Simulation summary

With PBEsol, we obtain for NaInSe2 [R-3m, #166] (at 2 gigapascals) an elastic constant C33 of 70.81 GPa, an elastic constant C44 of 28.84 GPa, a Poisson's ratio (Hill average) of 0.263, a longitudinal speed of sound in a polycrystal of 4.083 km/s, a transverse speed of sound in a polycrystal of 2.316 km/s and an elastic Debye temperature of 270.5 K. Experimentally, ZnCO3 (R-3c) has a thermal conductivity of 3.43 W/(m K) (polycrystal, 97% dense, 308 K, steady state), a thermal conductivity of 3.31 W/(m K) (polycrystal, 99% dense, 308 K, measured on a machined disk) and a thermal conductivity of 2.56 W/(m K) (smithsonite, 298 K). With PBEsol, we obtain for smithsonite (ZnCO3) a lowest optical phonon at the zone centre (negative if imaginary) of 150.5 cm⁻¹, a mean electronic relative permittivity of 3.486, a mean lattice thermal conductivity at 300 K of 5.194 W/(m K), a lattice thermal conductivity across the c axis at 300 K of 5.136 W/(m K), a lattice thermal conductivity along the c axis at 300 K of 5.310 W/(m K) and a mean lattice thermal conductivity at 300 K with a single isotope of each element of 5.268 W/(m K).